First-principles data

Sn$_{2}$Li$_{5}$ (0001) surface in R-3m, no. 166, 6.6 Å thick layer by PBE => mean NN distance 2.715 angstrom, slab thickness between the outermost nuclei 5.391 angstrom, minimum interatomic distance 2.696 angstrom
Ga3Al3As5Sb in P3m1, neutral Ga-on-Al antisite (site 1 of 3), 36-atom cell, from the pure elements by MACE-MPA-0+D3(BJ) (machine-learned potential) => defect formation enthalpy ΔH$_{f}$ 0.23 eV
ordered In$_{0.5}$Al$_{0.5}$Sb in R3m, no. 160, substitutional Sn impurity at the Sb site (next to 3 Al and 1 In), 1 in every 14 substituted by PBE => a-axis length 4.532 angstrom, unit cell dimension c 22.35 angstrom, average of the 4 shortest interatomic distances from the doping site 2.727 angstrom, relative change in volume per atom -0.075 %
MoSeTe in P-3m1, no. 164, substitutional Bi impurity at the Se site, 1 in every 8 substituted by PBE+D3(BJ) => a-axis length 3.398 angstrom, unit cell dimension c 13.29 angstrom, average of the 3 shortest interatomic distances from the doping site 2.836 angstrom, relative change in volume per atom 1.206 %
BN in P-6m2, no. 187, 2D sheet, 1-layer slab by HSE06@PBE => theoretical energy gap 5.66 eV; vs expt.: BN (P-6m2): optical gap = 5.83 eV (film, 1 layer, UV-vis absorption)
NiPt in R-3m, (10-10) surface, 4.6 Å film by EAM (force field) => surface energy σ 2.54 J m⁻²
tetragonal YOF (100) surface, 3.8 Å thick layer by HSE06@PBE => ionisation energy 6.90 eV
ordered Ge$_{1.5}$Si$_{1.5}$N$_{4}$ in Pm, no. 6, substitutional Ce impurity at the Si site (site 2 of 3), 1 in every 6 substituted by B3LYP => theoretical largest E$_{g}$ near the Fermi energy 3.416 eV, theoretical occupied-unoccupied gap 3.416 eV
HfSiO4 in I41/amd, (110) surface, 9.3 Å film by PBEsol => electron affinity χ 3.44 eV
ordered NiAl$_{0.75}$In$_{0.25}$ in Im-3m, no. 229, substitutional Ga impurity at the In site, 1 in every 4 substituted by LDA => DOS within ~0.4 eV of E$_{F}$ 0.458 states/eV per atom
ZrCeO$_{2}$S$_{2}$ in R3m, no. 160 by LDA => volume 17.5 Å³ per atom
FeSc$_{6}$Sb$_{2}$ in P-62m, no. 189 by PBE => volume 22.0 Å³ per atom; vs expt.: volume = 21.81 Å³/atom (diffraction)
WC-type VN in P-6m2, no. 187, substitutional C impurity at the N site, with 25% carbon by PW91 (remark: doubtful) => DOS within ~0.4 eV of E$_{F}$ 0.482 states/eV per atom
H$_{2}$MnO$_{2}$ in C2/m, no. 12, neutral vacancy on the O sublattice, supercell size: 30 atoms, reference: pure elements by LDA (remark: doubtful: it includes the strain energy of another functional's geometry) => defect formation enthalpy ΔH$_{f}$ 4.13 eV
geikielite (TiMgO$_{3}$) in R-3, no. 148, (11-20) facet, 10.2 Å thick layer by rigid-ion Morse (force field) => surface energy σ 1.77 J m⁻²
Ga$_{3}$InSe$_{3}$S in P3m1, no. 156, substitutional Cd impurity at the In site, 1 in every 4 substituted by LDA (remark: doubtful: it includes the strain energy of another functional's geometry) => substitutional energy 0.90 eV
ordered Hf$_{0.5}$Ti$_{0.5}$S$_{2}$ in C2/c, no. 15, 2D sheet, N = 2 layers by LDA => electron affinity χ 5.87 eV
ordered Ge$_{0.75}$Si$_{0.25}$ in P-6m2, no. 187, neutral vacancy on the Si sublattice, 32-atom cell, Ge-rich growth conditions by PBEsol => defect formation enthalpy ΔH$_{f}$ 2.41 eV
Al$_{3}$ZnC$_{3}$ (11-20) surface in R3m, no. 160, 8.4 Å thick layer by r²SCAN => DOS within ~0.2 eV of E$_{F}$ 0.375 states/eV per atom
AlScO$_{3}$ in R3m, no. 160 by rigid-ion Morse (force field) => volume 10.3 Å³ per atom; vs expt.: AlScO3 (Pnma): volume = 9.30 Å³/atom (diffraction)
Sn₂SeSO₈, 2D sheet by SCAN (remark: doubtful) => electron affinity χ 4.14 eV
VW2Si3Ge3 in Cm by PBEsol => DOS within ~0.4 eV of E$_{F}$ 0.300 states/eV per atom, E$_{mix}$ (ref. VW$_{2}$Si$_{6}$ and VW$_{2}$Ge$_{6}$, both C2/m) 26.22 meV atom⁻¹
NiPtCo$_{2}$Fe$_{2}$ in Amm2, no. 38 by MACE-MPA-0 (machine-learned potential) => bulk modulus B$_{0}$ 184 GPa
LaLuTe$_{6}$ in Amm2, no. 38, 2D sheet, 1-layer slab by PBE+D3(BJ) => ΔE$_{f}$ -0.89 eV per atom
Ga2AlP2Sb in P3m1 by PET-MAD-S 1.6+D3(BJ) (machine-learned potential) => volume 22.7 Å³ per atom
Ti3Co4Al5 in Pm, neutral Al vacancy (site 2 of 5), 24-atom cell, from the pure elements by MACE-MPA-0 (machine-learned potential) => defect formation enthalpy ΔH$_{f}$ 1.81 eV
SnSSe in P2$_{1}$/m, no. 11, 2D sheet, 1-layer slab by HSE03 => theoretical energy gap 1.45 eV; vs expt.: SnSSe (alloy, P-3m1): band gap = 1.59 eV (nanostructure, diffuse reflectance)
Cs2O in R-3m, (11-20) surface, 8.5 Å film by PBE => mean NN distance 2.677 angstrom, slab thickness between the outermost nuclei 6.893 angstrom, minimum interatomic distance 2.618 angstrom
Sc2GeHfO7 in Cm, (010) surface, 8.8 Å film by r²SCAN => surface energy σ 1.29 J m⁻²
GeSi$_{2}$N$_{4}$ in Cc, no. 9, substitutional Sb impurity at the Si site (site 2 of 2), 1 in every 8 substituted by PBE (remark: doubtful) => total magnetization of the cell 0.938 Bohr magnetons
TiAl in Amm2 by MACE-MPA-0 (machine-learned potential) => ΔE$_{f}$ -0.28 eV per atom; vs expt.: TiAl (P4/mmm): formation enthalpy = -70.2 kJ/mol
Mo$_{2}$GaLiO$_{8}$ in P-1, no. 2, neutral vacancy on the O sublattice (site 6 of 8), supercell size: 24 atoms, reference: pure elements by PBEsol => defect formation enthalpy ΔH$_{f}$ 4.73 eV